First-principles data

formula; symmetry; case; method; average volume per atom [A^3/atom]; experiment
InLa2N; P63/mmc; -; PET-OMat-S (machine-learned potential); 26; -
GeSi5; I-4m2; -; GFN1-xTB (tight binding); 22; -
rhombohedral germanium monotelluride; -; -2.4% biaxial strain in the (10-10) plane; LDA; 25; unstrained GeTe (Fm-3m): volume = 27.27 Å³/atom (diffraction)
BiKSe2; R3m; at 3 GPa; r2SCAN; 29; BiKSe2 (R-3m) at ambient pressure: volume = 30.22 Å³/atom (298 K, diffraction)
B2FeRu; Imm2; -; r2SCAN; 9; -
MoN3Y; Ama2; -0.75% biaxial strain in the (010) plane; PBEsol; 14; -
BaCoNiSb2; I-4m2; -; SevenNet-0 (machine-learned potential); 24; -
chalcopyrite ZGP; -; -; LDA; 19; volume = 20.05 Å³/atom (diffraction)
vanadium(III) fluoride (VF3); Pm-3m; -; OFR2; 14; VF3 (R-3c): volume = 12.95 Å³/atom (diffraction)
AgAl2CuSe4; I-42m; -; r2SCAN; 23; -
Br2HgI2Na2; P1; -; PBEsol; 39; -
CdInPd3Si; R3m; -; r2SCAN; 17; -
HfPd2Si; P63/mmc; -; PBEsol; 16; -
Fe2Hf3Ni; P4/mmm; +3% uniaxial strain along [100]; PBEsol; 15; -
Ca3SnPb2Te6; C2/m; -; PBEsol; 32; -
FH3La4Se2Te2; Cm; -; PBEsol; 21; -